Computed values

According to PBEsol, ordered Al₀.₂Sc₀.₄In₀.₄N (Imm2) has an atomic volume of 11.2 Å3/atom.

At the HSEsol level, MgZr4InC2 (P-6m2) shows an atomic volume of 18.3 Å3/atom.

At the PBEsol level, vanadium diarsenide (C2/m) shows an atomic volume of 15.6 Å3/atom.

In the lab, unstrained Li3N (P6/mmm) shows a volume of 11.36 Å³/atom (diffraction). At the WC level, lithium nitride (Pm-3m) (-2% [001] uniaxial strain) shows an atomic volume of 14.5 Å3/atom.

At the PET-OMat-S+D3(BJ) (machine-learned potential) level, RuO4 (I-42m) (at 6 GPa) shows an atomic volume of 12.6 Å3/atom.

According to HSE06, Mg₂HgZn₃S₆ (P3m1) has an atomic volume of 21.8 Å3/atom.

According to LDA, Ti₃Fe₂Zn (P4/mmm) (at 5 gigapascals) has an atomic volume of 12.5 Å3/atom.

At the PBEsol level, Li₂BaHfO₄ (I-42m) shows an atomic volume of 13.8 Å3/atom.

At the PET-OMat-S (machine-learned potential) level, TiTaNbC3 (Imm2) shows an atomic volume of 11.0 Å3/atom.

According to HSE06, CsAlC₂S₂O₄ (P-1) has an atomic volume of 17.9 Å3/atom.

At the rVV10 level, NbSn₃Se₈ (P2/m) shows an atomic volume of 26.3 Å3/atom.

When TiPdGe (P-62m) is measured, the volume is 15.52 Å³/atom (293 K, diffraction). At the PET-OMAD-S (machine-learned potential) level, TiPdGe (Pnma) shows an atomic volume of 15.2 Å3/atom.